DFT results

Within WC+SOC, Fe4HfSi3 (P4/mmm, No. 123) (-1% biaxial strain in the (001) plane) is found to have a computed E_g of 0.00 eV. HfNbSi2O7 (C2, No. 5) (on the lattice of HfVSi2O7) was studied in rSCAN, where its N(E) within ~0.4 eV of E_F equals 0.358 states/eV per atom. Within r2SCAN, BeGaAlTe4 (I-4) (-0.8% biaxial strain in the (001) plane) is found to have a lowest ω_opt(Γ) (< 0 if imaginary) of 72.41 1/cm. Within HSE06, Na4BaP2 (R-3m, No. 166) is found to have a computed E_g of 1.56 eV. Within r2SCAN, strontium orthostannate (Sr2SnO4) (Cmce, No. 64) (-1% biaxial strain in the (100) plane) is found to have a computed min. direct gap of 3.868 eV. Experimentally, unstrained Sr2SnO4 (Cmce) has an optical gap of 4.6 eV (roughly, at an unstated temperature, by optical absorption). Within r2SCAN, Cu4PtAl5 (P4/mmm, No. 123) is found to have a computed E_g of 0.00 eV. Within vdW-DF-cx, Mn2GaSi (Cmmm, No. 65) is found to have a magnetic moment per atom of 0.96 Bohr magnetons per atom. KNaMg2P2 (P4mm, No. 99) was studied in r2SCAN, where its cell parameter a equals 4.373 Å, its unit-cell edge length c equals 7.277 Å, its mass density equals 2.060 g/cm^3 and its mean nearest-neighbour distance equals 2.813 Å. Within WC, SiGe (P4322) (+2.4% uniaxial strain along [001]) is found to have an E_strained − E_unstrained of 4.195 meV atom⁻¹ and a σ_uniaxial (tensile > 0) of 2.592 GPa. Within SevenNet-0 (machine-learned potential), Sr3ZnN (Pm-3m, No. 221) is found to have a Voigt–Reuss–Hill shear modulus of 20.30 GPa, an E_VRH of 51.60 GPa, a C11 of 66.95 GPa, a C12 of 22.79 GPa, a C44 of 19.20 GPa and a Poisson's ratio from the Hill-averaged bulk and shear moduli of 0.271. Ti2Ni3Al (P4/mmm, No. 123) was studied in PET-OMat-S (machine-learned potential), where its K_0 equals 152 GPa. Within AM05, Te (R-3) (remark: doubtful: it includes the strain energy of another functional's geometry) is found to have a ΔE (vs. P3121 phase) of 21.69 meV atom⁻¹.